Calculated properties

compound & symmetry & case & experiment & functional & remark & calculated bandgap [eV] \\
\hline
Sn$_{3}$Pd$_{2}$ & P6$_{3}$/mmc & (0001) facet, 6.5 Å thin film & - & HISS & - & 0.00 \\
Sn$_{2}$AgAuCo & P3m1 & (11$\bar{2}$0) facet, 4.3 Å thin film & - & PBEsol+DMFT & - & 0.00 \\
Ag$_{2}$MgSiSSe$_{3}$ & Cm & (0 1 0) facet, 16.2 Å thin film & - & PBEsol & - & 1.34 \\
AgBa$_{2}$O$_{2}$F & R$\bar{3}$m & - & - & HSE06 & - & 4.08 \\
CdPb$_{3}$S$_{4}$ & Imm2 & (1 0 0) facet, 8.1 Å thin film & - & HSE12+SOC & - & 2.26 \\
CrTmO$_{4}$ & I4$_{1}$/amd & - & - & N12-SX & - & 1.38 \\
Ca4Zn3In & I4/mmm & (100) surface, 5.2 Å film & - & HSE06 & - & 0.00 \\
MoZrGe & Pnma & (0 0 1) facet, 8.3 Å thin film & - & HSE12s & - & 0.00 \\
SnCdEu & P6$_{3}$mc & (10$\bar{1}$0) facet, 16.9 Å thin film & - & HSE06 & - & 0.00 \\
PdNiIn3 & P-3m1 & (10-10) surface, 3.8 Å film & - & LDA & - & 0.00 \\
Ru$_{2}$BaO$_{8}$ & C2/m & - & - & r2SCAN & - & 0.00 \\
Mo$_{4}$W$_{3}$Ta$_{2}$ & P$\bar{3}$m1 & (11$\bar{2}$0) facet, 4.5 Å thin film & - & HSE06 & - & 0.00 \\
Sn$_{2}$In$_{3}$Ca$_{3}$ & Cmcm & (0 0 1) facet, 16.3 Å thin film & - & HISS & - & 0.00 \\
BiSbOS$_{2}$ & Cm & - & - & DD-r2SCANH & - & 2.06 \\
GeSc2Te4 & I-4m2 & - & - & HSE06 & - & 0.85 \\
BiAgSr & R$\bar{3}$m & - & - & PBEsol & - & 0.00 \\
FeCr$_{3}$ & R$\bar{3}$m & (0001) facet, 4.8 Å thin film & - & r2SCAN & doubtful & 0.00 \\
SbAs$_{2}$Se$_{6}$ & C2/c & (1 1 0) facet, 15.8 Å thin film & - & PBEsol & - & 0.00 \\
Pt2Ag5 & C2/m & (100) surface, 8.9 Å film & - & vdW-DF2 & - & 0.00 \\
HgZn$_{2}$Se$_{3}$ & P1 & - & - & HSE06+D3(BJ) & - & 1.00 \\
In$_{5}$AgSe$_{8}$ & P$\bar{4}$2m & - & band gap 1.1 eV (polycrystal, UV-vis absorption edge) & HSE06 & - & 0.98 \\
AlAgZr & P$\bar{6}$m2 & (11$\bar{2}$0) facet, 4.5 Å thin film & - & HSE06 & - & 0.00 \\
CaCuBi & - & (110) film, about 9 Å thick, with Ba for the outermost Ca & - & MS0 & - & 0.00 \\
Ni$_{2}$Co$_{7}$Ir & C2/m & (1 0 0) facet, 6.2 Å thin film & - & HISS & - & 0.00 \\
Rb2KCoH6 & Fm-3m & (110) surface, 8.8 Å film & - & HISS & - & 3.75 \\
GaIn$_{5}$Sb$_{6}$ & C2 & (1 0 0) facet, 20.5 Å thin film & - & r2SCAN & - & 0.56 \\
Zn$_{2}$Zr$_{3}$Sc$_{2}$ & R3m & (11$\bar{2}$0) facet, 9.5 Å thin film & - & HSE03 & - & 0.00 \\
Ti$_{2}$HfSb & Cmcm & (0 1 0) facet, 10.0 Å thin film & - & MS1 & - & 0.00 \\
Y$_{4}$CS$_{3}$ & I4/mmm & (1 0 0) facet, 10.8 Å thin film & - & HSE06 & - & 0.00 \\
Y5Pd4In & P4/mmm & - & - & r2SCAN & - & 0.00 \\
PtCsF$_{6}$ & R$\bar{3}$m & - & - & HSE06 & - & 0.00 \\
PbSb2O6-type CaSb2O6 & P-31m & - & band gap 3.6 eV (layered structure) & HSE06 & - & 4.79 \\